| crystal | symmetry | system | theory | remark | result | expt. |
|---|---|---|---|---|---|---|
| O6SeTe | R-3 | superlattice with a 1 + 1 repeat | PET-MAD-S 1.6 (machine-learned potential) | - | volume 10.4 Å³ per atom | - |
| Lu2InSn3O6 | C2/m | -2% biaxial strain in the (010) plane | GGA-PBEsol | without LO-TO splitting | top optical phonon 572 cm⁻¹ | - |
| ordered CdSn0.5Ge0.5N2 | I-4 | - | PET-MAD-S 1.6 (machine-learned potential) | - | shear modulus (Hill average) 59.08 GPa; Young's modulus (Hill average) 155.9 GPa; elastic constant C11 202.2 GPa; elastic constant C12 118.1 GPa; elastic constant C13 123.2 GPa; elastic constant C33 166.7 GPa | - |
| AuLi3 | Pm-3m | - | GGA-PBEsol | without LO-TO splitting | top optical phonon 419 cm⁻¹ | - |
| MoO3 | P63 | +2.4% biaxial strain in the (10-10) plane, other dimensions held | r²SCAN | without LO-TO splitting | top optical phonon 977 cm⁻¹ | unstrained MoO3 (orthorhombic alpha, Pnma): highest zone-centre phonon = 996 cm⁻¹ (300 K, micro-Raman) |
| CaAl2Ge2 | P-3m1 | - | r2SCAN+rVV10 | - | theoretical band gap 0.00 eV | - |
| C6Br4O6Ru2 | C2/m | at 1 GPa | HSE06+D3(BJ) | - | theoretical band gap 3.51 eV | - |
| CaCdO7V2 | C2 | - | GGA-PBEsol | doubtful | hole mass (harmonic mean over directions) 3.080 m_e | - |
| CuInPd2 | Fm-3m | - | HSE06 | - | density of states within about 0.2 eV of the Fermi level 0.328 states/eV per atom; mean Fermi velocity 9.962 10⁵ m/s | - |
| Al5GaN6 | P31m | - | DD-RSH-CAM | - | theoretical band gap 5.89 eV | - |
| BeMg3S2SeTe | Cm | - | GGA-PBEsol | - | bulk modulus 54 GPa | - |
| In3ScSe6 | R3 | - | SevenNet-l3i5 (machine-learned potential) | - | lowest optical phonon at the zone centre (negative if imaginary) 37.00 cm⁻¹ | - |
| CaLa2VO6 | R-3 | - | GGA-PBEsol | - | volume 13.0 Å³ per atom | - |
| CoNbO3 | R-3 | - | HSE06 | - | theoretical smallest direct gap 1.775 eV; largest spin moment on one atom 2.451 μB | - |
| CGaHfNb | P-3m1 | - | GGA-PBEsol | - | lowest optical phonon at the zone centre (negative if imaginary) 66.82 cm⁻¹; resistivity from phonons at 300 K (in the basal plane) 34.84 μΩ cm; resistivity from phonons at 300 K (along c) 35.28 μΩ cm; electron-phonon coupling constant λ 0.295; electrons' mean free path at 300 K 8.350 nm | - |
| β-O5V2 | - | (001) plane strained biaxially by -1.2% | LDA | - | energy relative to the unstrained cell 3.039 meV/atom; mean in-plane stress, positive in tension -3.781 GPa | - |
| SrAsPN4 | Cc | - | GGA-PBEsol | - | energy of formation -0.51 eV per atom | - |
| AgAlCl6CsFr | F-43m | - | PET-MAD-S 1.6 (machine-learned potential) | - | lowest optical phonon at the zone centre (negative if imaginary) 50.93 cm⁻¹ | - |
| Cs2Bi2O5 | P1 | -1.5% uniaxial strain along [100] | GGA-PBEsol | - | mean transverse strain 0.959 % | - |
| Ba3Hf2O7 | I4/mmm | - | revPBE0 | - | lowest optical phonon at the zone centre (negative if imaginary) 63.19 cm⁻¹ | - |
| ordered Ta1.5Nb0.5TiC3 | P3m1 | - | OFR2 | - | energy of formation -0.85 eV per atom | - |
| AuGaZr | F-43m | - | r²SCAN | - | theoretical smallest direct gap 0.880 eV | - |
| AsGaIn3N2Sb | Cm | - | GGA-PBEsol | - | volume 20.9 Å³ per atom | - |
| m-HfO2 | - | - | HSE12 | - | theoretical band gap 6.14 eV | band gap = 5.8 eV (monoclinic) |
| Al7AsP2Sb4 | R3m | - | PET-OMAD-S (machine-learned potential) | - | lowest optical phonon at the zone centre (negative if imaginary) 31.47 cm⁻¹; mean lattice thermal conductivity at 300 K 20.29 W/(m K); lattice thermal conductivity across the c axis at 300 K 21.94 W/(m K); lattice thermal conductivity along the c axis at 300 K 16.99 W/(m K); mean lattice thermal conductivity at 300 K with a single isotope of each element 20.52 W/(m K) | - |
| ordered ScSe0.5S0.5 | R-3m | - | SCAN | - | volume 19.0 Å³ per atom | - |
| ordered Hf0.5Zr0.5TaGe | I4mm | - | LDA | doubtful: it includes the strain energy of another functional's geometry | energy of formation -0.66 eV per atom | - |
| CdIn3Ga8 | P-4m2 | - | r²SCAN | doubtful: the cell and its end members may not have kept one structure | energy of mixing from InGa2 and CdGa2 in the Fd-3m structure 7.158 meV/atom | - |
| AlCo | R-3m | - | HSE06 | - | theoretical band gap 0.00 eV | AlCo (Pm-3m): band gap = 0 eV (metallic, no gap) |
| BeHgMg2Te4 | R3m | - | GGA-PBEsol | - | mean electron mass 0.10 electron masses | - |
| ordered LuTe0.5S0.5 | R-3m | - | MS0 | - | density of states within about 0.2 eV of the Fermi level 0.324 states/eV per atom; mean Fermi velocity 3.951 10⁵ m/s | - |
| Ca2MgNBi | P4/mmm | - | PET-OMAD-S (machine-learned potential) | - | lowest optical phonon at the zone centre (negative if imaginary) 70.31 cm⁻¹ | - |